Calculated properties

AlCu2InO4 (space group Imm2, #44) | PBE | enthalpy of formation: -1.55 eV/atom
NiGe (nickel germanide) (space group P6/mmm, #191) | AM05 | V/N: 13.7 A^3/atom; vs measured: NiGe (Pnma): volume 13.40 Å³/atom (diffraction)
AlMoNi2 (space group Fm-3m, #225) | PBEsol | density ρ: 8.004 g/cm³ | average nearest-neighbor distance ⟨dNN⟩: 2.530 Å | cell parameter a: 5.842 Å | average of the 8 shortest interatomic distances from the Mo site: 2.530 Å
BaMoS4 (space group I4_1/a, #88), -3% uniaxial strain parallel to [001] | r2SCAN | V/N: 28.4 A^3/atom
GeSiC2 (space group P3m1) | MACE-MPA-0 (machine-learned potential) (remark: doubtful: it relaxed to a cell whose proportions differ from the given one's by over 8%) | enthalpy of formation: 0.57 eV/atom
GePb12Sn (space group R3m, #160) | AM05 | enthalpy of formation: 0.28 eV/atom
Y2Fe5Co12 (space group R-3m) | PBE | cell parameter a: 8.337 Å | lattice parameter c: 12.20 Å
AuGaSTe (space group R3m, #160), at 0.5 gigapascals | PBE+D3(BJ) | cell parameter a: 4.183 Å | lattice parameter c: 19.98 Å | density ρ: 7.016 g/cm³ | average nearest-neighbor distance ⟨dNN⟩: 2.402 Å | shortest center-to-vertex distance in the Ga coordination polyhedron: 2.242 Å | maximum distance from Ga to its first-shell neighbors: 2.242 Å
AsGa2N (space group Cm, #8), +0.5% (001) biaxial strain | r2SCAN | DOS near EF (about ±0.4 eV): 0.053 states/eV per atom | ΔE vs. the undeformed cell: 0.449 meV per atom | average in-plane normal stress (+ tensile, − compressive): 0.942 GPa
Al7BN8 (space group Cm, #8) | MACE-MPA-0 (machine-learned potential) | V/N: 10.0 A^3/atom
chalcopyrite MgSiN2 (space group I-42d) | PBEsol | ε(0): 9.1; vs measured: MgSiN2 (Pna21): static permittivity 9.5 (powder)
CrSBr (chromium sulfur bromide) (space group Pmmn, #59) | rev-vdW-DF2 | maximum local spin moment: 2.885 μ_B; vs measured: ordered moment 3.09 μB (orthorhombic FeOCl-type, for Cr, 1.8 K, neutron powder diffraction)